Simulation summary

Task: estimate the r2SCAN+rVV10 result for KTe3O6F (R-3).
Answer: atomic volume 16.0 A^3/atom
When it is measured, the volume is 16.26 Å³/atom (diffraction).

Task: estimate the DFT (r2SCAN) result for the calcium copper silicide Ca2Cu2Si (C2/c).
Answer: atomic volume 19.5 A^3/atom

Q: What does DFT (r2SCAN) give for As8S3 (R32)?
A: The atomic volume is 31.9 A^3/atom.

Q: What does r2SCAN+rVV10 give for InSbSe (Pnma)?
A: The atomic volume is 30.4 A^3/atom.

Q: What does r2SCAN+rVV10 give for the gallium bismuth antimonide Ga8BiSb7 (F-43m)?
A: The atomic volume is 28.8 A^3/atom.

Task: estimate the r2SCAN+rVV10 result for K2LiInAs2 (Cmce).
Answer: atomic volume 26.3 A^3/atom
Measurements on it find a volume of 26.55 Å³/atom (diffraction).

Q: What does DFT (r2SCAN) give for HfZr4C4 (C2/m)?
A: The atomic volume is 14.4 A^3/atom.

Q: What does DFT (r2SCAN) give for Mg3ZnO4 (Pm-3m)?
A: The atomic volume is 9.4 A^3/atom.

Q: What does r2SCAN+rVV10 give for the mercury cadmium telluride HgCd4Te5 (I-4)?
A: The atomic volume is 34.6 A^3/atom.

Task: estimate the DFT (r2SCAN) result for La6CoIn2 (C2/m).
Answer: atomic volume 31.8 A^3/atom

Task: estimate the r2SCAN+rVV10 result for SiF4 (I-43m).
Answer: atomic volume 14.4 A^3/atom
In the lab, SiF4 (I-43m) shows a volume of 15.83 Å³/atom (diffraction).

Q: What does r2SCAN+U give for rutile MnF2 (P4_2/mnm)?
A: The atomic volume is 13.2 A^3/atom.
Experiment gives MnF2 (P42/mnm) a volume of 13.11 Å³/atom (diffraction).

Q: What does DFT (r2SCAN) give for AlCr2C MAX phase?
A: The atomic volume is 11.3 A^3/atom.

Task: estimate the r2SCAN+rVV10 result for LiSi2N3 (Cmc2_1).
Answer: atomic volume 9.6 A^3/atom

Task: estimate the DFT (r2SCAN) result for intermetallic Mg8Pd (I4/mmm).
Answer: atomic volume 20.6 A^3/atom

Task: estimate the DFT (r2SCAN) result for the lithium protactinium sulfide Li3PaS4 (P2/c).
Answer: atomic volume 19.4 A^3/atom

Q: What does DFT (r2SCAN) give for intermetallic PdGa2 (Fm-3m)?
A: The atomic volume is 17.3 A^3/atom.

Task: estimate the DFT (r2SCAN) result for rock-salt CaSe (Fm-3m).
Answer: atomic volume 26.1 A^3/atom

Q: What does DFT (r2SCAN) give for bridgmanite (MgSiO3)?
A: The atomic volume is 8.1 A^3/atom.
Experimentally, it has a volume of 8.13 Å³/atom (diffraction).

Q: What does DFT (r2SCAN) give for the lithium nitride Li3N (P6/mmm)?
A: The atomic volume is 10.9 A^3/atom.
Experiment gives it a volume of 11.36 Å³/atom (diffraction).

Task: estimate the DFT (r2SCAN) result for tau-Ni21Sc2B6.
Answer: atomic volume 9.9 A^3/atom
Measurements on it find a volume of 10.25 Å³/atom (293 K, diffraction).

Task: estimate the r2SCAN+U result for Sr2Pb2CuFeO6 (Pnc2).
Answer: atomic volume 15.5 A^3/atom
In experiments on it, the volume is 15.34 Å³/atom (diffraction).

Task: estimate the DFT (r2SCAN) result for ZrNa2Ge2O7 (P-1).
Answer: atomic volume 13.4 A^3/atom

Task: estimate the DFT (r2SCAN) result for intermetallic HfNiGa (P-62m).
Answer: atomic volume 15.2 A^3/atom